Computed values

crystal & space group & case & method & remark & result & measured \\
\hline
V3Zn & Cmmm & - & r²SCAN & - & energy of formation 0.0 eV/atom & - \\
elpasolite caesium silver bismuth bromide & - & 2 GPa & HSE06@PBE & - & calculated band gap 2.0 eV & Cs2AgBiBr6 (Fm-3m) at ambient pressure: band gap = 2.02 eV \\
GeN$_3$Cl & P2$_1$/m & - & PBE0 & - & calculated smallest direct gap 4.748 eV & - \\
BaCa$_2$Si$_6$ & R$\bar{3}$ & - & HSE & doubtful: it includes the strain energy of another functional's geometry & energy of formation -0.3 eV/atom & - \\
Cd2TiO4 & C2/m & - & MVS & doubtful & mean electron mass 0.56 m_e & - \\
Cr$_6$S & P$\bar{3}$1m & - & GGA-PBEsol & - & volume 12 Å³/atom & - \\
MgCd$_5$Se$_4$Te$_2$ & P3m1 & - & SCAN0 & - & calculated band gap 1.9 eV & - \\
ScAlWO$_6$ & P$\bar{3}$1c & - & MACE-MPA-0+D3(BJ) (machine-learned potential) & - & shear modulus (Hill average) 98.57 GPa; Young's modulus (Hill average) 254.1 GPa; elastic constant C11 360.4 GPa; elastic constant C12 159.0 GPa; elastic constant C13 122.7 GPa; elastic constant C33 293.2 GPa & - \\
Hf4SbAs3Bi4 & I4mm & - & r²SCAN & - & highest zone-centre vibration of the computed cell 199.9 cm⁻¹ & - \\
Na$_2$PdS$_2$ & Immm & - & r²SCAN & without LO-TO splitting & top optical phonon 328 cm-1 & - \\
LaCuSnS3 & P21/m & +2% biaxial strain in the (001) plane & HSE & - & calculated smallest direct gap 2.317 eV & - \\
CsPdO$_6$Br & P312 & - & r²SCAN & without LO-TO splitting & top optical phonon 664 cm-1 & - \\